With AM05, we obtain for ZnIn2SnN4 in I-4, No. 82 (remark: doubtful: it includes the strain energy of another functional's geometry) an energy of formation of 0.04 eV/atom.
Calculations on Mo3WO12 in P1 (-3% biaxial strain in the (001) plane) with r²SCAN+SOC yield a volume of 12.7 Å³/atom.
Calculations on TeBr3 in Cm (at 1.5 GPa) with PET-OMat-S+D3(BJ) (machine-learned potential) yield a lowest optical phonon at the zone centre (negative if imaginary) of 36.91 cm⁻¹.
Calculations on MgHg3SeTe3 in Amm2, No. 38 with DFT-PBEsol yield an energy of formation of -0.32 eV/atom.
Calculations on CV2 in P-3m1, No. 164 with PET-OMat-S (machine-learned potential) yield a volume of 10.9 Å³/atom. When CV2 (Pbcn) is measured, the volume is 10.99 Å³/atom (diffraction).
With MACE-MPA-0 (machine-learned potential), we obtain for K2HfNbO6 in Fm-3m, No. 225 a shear modulus (Hill average) of 80.91 GPa, a Young's modulus (Hill average) of 204.4 GPa, an elastic constant C11 of 297.2 GPa, an elastic constant C12 of 67.18 GPa, an elastic constant C44 of 63.74 GPa and a Poisson's ratio (Hill average) of 0.263.
With r²SCAN+SOC, we obtain for W2Mo2Si7Ge in I4mm, No. 107 (pressurized to 4.5 GPa) a volume of 13.3 Å³/atom.
With PBE0, we obtain for CuAlS2 in P63/mmc a theoretical smallest direct gap of 3.453 eV. As measured, CuAlS2 (I-42d) has a band gap of 3.5 eV (optical absorption and thermoreflectance).
Calculations on CaSn2 in P-3m1, No. 164 (uniaxial ε_[11-20] = +4.5%, ε⊥ = 0) with DFT-PBEsol yield a lowest optical phonon at the zone centre (negative if imaginary) of 113.6 cm⁻¹.
Calculations on Pd5In7 in I4mm, No. 107 with DFT-r2SCAN yield a density of states within about 0.4 eV of the Fermi level of 0.345 states/eV per atom.
Calculations on AlGa3SnAs2Se in Cm, No. 8 with PET-MAD-S 1.6 (machine-learned potential) yield an energy of formation of -0.35 eV/atom.
With DFT-r2SCAN, we obtain for Ni3In in P63/mmc (+4.5% biaxial strain in the (11-20) plane, other dimensions held) a lowest optical phonon at the zone centre (negative if imaginary) of 73.25 cm⁻¹.
Calculations on N2S3O in Cc with HSE06+D3(BJ) (remark: without LO-TO splitting) yield a top optical phonon of 1137 cm-1.
With HSE06+D3(BJ), we obtain for W5S6Se4 in Cm, No. 8 (remark: doubtful) a mean electron mass of 0.53 m_e.
With LAK, we obtain for Ag2Au2SnPbO4 in C2 (remark: doubtful) a hole mass (harmonic mean over directions) of 0.534 m_e.
Calculations on BaCaZnBi2 in Cmc2_1, No. 36 (+1.5% biaxial (001) strain at constant perpendicular cell length) with DFT-PBEsol (remark: without LO-TO splitting) yield a top optical phonon of 210 cm-1.
Calculations on Nb3Hg in Pm-3n, No. 223 with HISS (remark: without LO-TO splitting) yield a top optical phonon of 195 cm-1.
Calculations on Ti2PtNiGe2 in R3m (+2% uniaxial strain along [0001]) with DFT-PBEsol yield a volume of 16.1 Å³/atom.
Calculations on TaIrGe in P-6m2, No. 187 (constrained to the HfIrGe lattice) with DFT-PBEsol yield a phonon-limited resistivity at 300 K of 31.2 μΩ cm.
With WC, we obtain for Cs2SeF2Cl4 in I4/mmm, No. 139 (remark: without LO-TO splitting) a top optical phonon of 450 cm-1.
With DFT-PBEsol, we obtain for AgIrCu in P4/nmm, No. 129 a bulk modulus of 200 GPa.
Calculations on TiPdIn in P6_3/mmc, No. 194 with HSE12 yield a volume of 17.1 Å³/atom.
With DFT-r2SCAN, we obtain for ZrAu2Al in Fm-3m, No. 225 a density of states within about 0.2 eV of the Fermi level of 0.309 states/eV per atom, a mean Fermi velocity of 7.554 10⁵ m/s, a Drude plasma energy (mean over directions) of 5.475 eV and a resistivity times mean free path, ρλ (mean over directions) of 14.06 10⁻¹⁶ Ω m².
Calculations on Sc6In4AlGa in I4/mmm, No. 139 with DFT-PBEsol yield a bulk modulus of 76 GPa.